{"compound": "lithium zinc thiophosphate", "space_group": "I-4, no. 82", "method": "PBE0@PBE", "calculated direct gap E_g,dir [eV]": 5.016}
{"compound": "Ti3NbO8", "space_group": "P2/m", "method": "DFT-PBE", "volume [Å3/atom]": 11.0}
{"compound": "TiWSn4", "space_group": "Fdd2, no. 43", "method": "PET-MAD-S 1.6 (machine-learned potential)", "volume [Å3/atom]": 21.2}
{"compound": "Ag3Fe", "space_group": "Fm-3m, no. 225", "method": "DFT-PBE", "magnetic moment per atom [Bohr magnetons per atom]": 0.76}
{"compound": "SnSSe", "space_group": "P2/m, no. 10", "method": "r2SCAN+D3(BJ)", "E_form [eV/atom]": -0.51}
{"compound": "Fe3NiB4", "space_group": "Pm, no. 6", "method": "DFT-PBEsol", "magnetic moment per atom [Bohr magnetons per atom]": 0.28}
{"compound": "BaSrRu2O6", "space_group": "P4/mmm, no. 123", "system": "(001) in-plane biaxial strain of -4.5%", "method": "WC", "remark": "doubtful", "near-E_F spin polarization [%]": 20.50, "max. atomic spin moment m_s [Bohr magnetons]": 0.480}
{"compound": "NiClI", "system": "sheet, +1.2% biaxial strain in its plane", "method": "DFT-PBEsol", "remark": "doubtful", "electron work function [eV]": 4.80}
{"compound": "Ga4Sb3Bi", "space_group": "P-4m2, no. 115", "method": "SevenNet-0+D3(BJ) (machine-learned potential)", "elastic stiffness coefficient c44 [GPa]": 17.88, "isotropic Poisson ratio (VRH)": 0.354, "polycrystalline longitudinal sound velocity [km/s]": 3.339, "transverse elastic wave velocity in the polycrystal [km/s]": 1.587, "Θ_D (elastic) [K]": 172.0}
{"compound": "SnZr2CGe2", "space_group": "P3m1", "method": "DFT (LDA)", "density of states within about 0.2 eV of the Fermi energy [states/eV per atom]": 0.558}
{"compound": "InAlSb2", "space_group": "P3m1", "method": "DFT-PBE", "ρ [g cm⁻³]": 4.817, "average nearest-neighbor distance ⟨d_NN⟩ [Å]": 2.744, "a-axis lattice constant [Å]": 4.531, "cell parameter along the c axis [Å]": 7.472, "mean distance between the aluminum site and the 4 closest atoms [Å]": 2.736}
{"compound": "Sc6CoTe2", "space_group": "P-62m, no. 189", "system": "[0001] axis strained uniaxially by -1.5%", "method": "DFT-PBEsol", "calculated band gap [eV]": 0.00}
{"compound": "yttrium orthotantalate", "space_group": "P-4m2, no. 115", "system": "P = 8 GPa", "method": "MACE-MPA-0 (machine-learned potential)", "volume [Å3/atom]": 11.2, "experimental value": "YTaO4 (P2/c) at ambient pressure: volume = 12.22 Å³/atom (diffraction)"}
{"compound": "CsCl-type IrAl", "method": "DFT-PBEsol", "volume [Å3/atom]": 13.4}
{"compound": "RuRhNi2Al4", "space_group": "R-3m, no. 166", "method": "SevenNet-0 (machine-learned potential)", "Voigt–Reuss–Hill shear modulus [GPa]": 37.66, "Hill-averaged Young's modulus [GPa]": 105.6, "elastic stiffness coefficient c11 [GPa]": 246.3, "elastic stiffness coefficient c12 [GPa]": 151.9, "elastic stiffness coefficient c13 [GPa]": 139.3, "elastic stiffness coefficient c33 [GPa]": 269.2}
{"compound": "gold", "method": "DFT (LDA)", "volume [Å3/atom]": 16.9, "experimental value": "volume = 16.96 Å³/atom (diffraction)"}
{"compound": "TiSTe", "space_group": "P3m1, no. 156", "method": "rVV10", "ρ [g cm⁻³]": 4.806, "average nearest-neighbor distance ⟨d_NN⟩ [Å]": 2.560, "a-axis lattice constant [Å]": 3.623, "cell parameter along the c axis [Å]": 6.309, "mean distance between the titanium site and the 3 closest atoms [Å]": 2.425}
{"compound": "YTaBr7Cl", "space_group": "P1, no. 1", "system": "+2.4% biaxial (100) strain at constant perpendicular cell length", "method": "PBE+D3(BJ)", "elastic strain energy [meV atom⁻¹]": 2.034, "average in-plane stress (σ_xx + σ_yy)/2 (tensile > 0) [GPa]": 0.503}
{"compound": "Hg2SeTe", "space_group": "P2, no. 3", "method": "HSE06@PBE", "calculated direct gap E_g,dir [eV]": 0.956}
{"compound": "Be12Mn", "space_group": "I4/mmm", "method": "WC", "density of states within about 0.4 eV of the Fermi energy [states/eV per atom]": 0.193, "near-E_F spin polarization [%]": -19.28, "max. atomic spin moment m_s [Bohr magnetons]": 1.681}
{"compound": "TaSi3C2Ge2", "space_group": "P3m1, no. 156", "method": "rev-vdW-DF2", "ρ [g cm⁻³]": 6.186, "average nearest-neighbor distance ⟨d_NN⟩ [Å]": 2.149, "a-axis lattice constant [Å]": 3.057, "cell parameter along the c axis [Å]": 28.81, "average first-shell bond length around the Ta site [Å]": 2.847}
{"compound": "fluorite IrO2", "space_group": "Fm-3m", "method": "DFT-r2SCAN", "volume [Å3/atom]": 10.0, "experimental value": "IrO2 (P42/mnm): volume = 10.68 Å³/atom (diffraction)"}
{"compound": "hexagonal tungsten mononitride", "space_group": "P-6m2, no. 187", "system": "[1-100] axis strained uniaxially by -1.6%", "method": "DFT-PBE", "a-axis lattice constant [Å]": 2.839, "cell parameter along the c axis [Å]": 2.924, "ρ [g cm⁻³]": 15.96, "average nearest-neighbor distance ⟨d_NN⟩ [Å]": 2.195, "shortest center-to-vertex distance in the W coordination polyhedron [Å]": 2.195, "longest W bond length in the first coordination shell [Å]": 2.206, "experimental value": "unstrained WN (hexagonal, P-6m2): density = 15940 kg/m³; unstrained WN (simple hexagonal, P-6m2): a = 2.893, c = 2.826 Å (298 K)"}
{"compound": "AlCu", "space_group": "P4/mmm, no. 123", "system": "+2% biaxial (110) strain at constant perpendicular cell length", "method": "DFT-PBEsol", "density of states within about 0.2 eV of the Fermi energy [states/eV per atom]": 0.324, "mean magnitude of the group velocity on the Fermi surface [10⁵ m/s]": 10.03, "elastic strain energy [meV atom⁻¹]": 9.325, "average in-plane stress (σ_xx + σ_yy)/2 (tensile > 0) [GPa]": 5.239}
{"compound": "ZrNbN2", "space_group": "Imma, no. 74", "system": "[100] axis strained uniaxially by -0.5%", "method": "PET-OMat-S (machine-learned potential)", "elastic strain energy [meV atom⁻¹]": 0.203, "uniaxial stress (tension positive) [GPa]": -1.108}
{"compound": "In5P4As", "space_group": "Imm2, no. 44", "system": "[010] axis strained uniaxially by -3%", "method": "GFN1-xTB (tight binding)", "volume [Å3/atom]": 26.6}
{"compound": "TaNb2N3", "space_group": "C2/m, no. 12", "method": "SevenNet-l3i5 (machine-learned potential)", "volume [Å3/atom]": 11.1}
{"compound": "LuIn3", "space_group": "Pm-3m, no. 221", "method": "DFT (LDA)", "lowest optical phonon frequency at Γ (imaginary shown as negative) [cm^-1]": 91.95}
{"compound": "NiAs-type chromium monoantimonide", "system": "+3.6% biaxial (10-10) strain at constant perpendicular cell length", "method": "PET-OMat-S (machine-learned potential)", "elastic strain energy [meV atom⁻¹]": 26.48, "average in-plane stress (σ_xx + σ_yy)/2 (tensile > 0) [GPa]": 5.116}
{"compound": "MgCd2CoO4", "space_group": "P3m1", "method": "DFT-PBEsol", "remark": "not the ground state", "density of states within about 0.2 eV of the Fermi energy [states/eV per atom]": 0.252, "near-E_F spin polarization [%]": -85.82, "max. atomic spin moment m_s [Bohr magnetons]": 2.353}
{"compound": "In3SbPAs", "space_group": "P3m1, no. 156", "method": "DFT-PBE", "remark": "doubtful", "elastic stiffness coefficient c44 [GPa]": 21.09, "isotropic Poisson ratio (VRH)": 0.302, "Vickers hardness (empirical model) [GPa]": 3.160, "polycrystalline longitudinal sound velocity [km/s]": 3.785, "transverse elastic wave velocity in the polycrystal [km/s]": 2.016, "Θ_D (elastic) [K]": 214.0}
{"compound": "InGa3P4", "space_group": "Cm, no. 8", "system": "+3.6% biaxial (100) strain at constant perpendicular cell length", "method": "GLLB-SC", "average electron effective mass [m₀]": 0.12}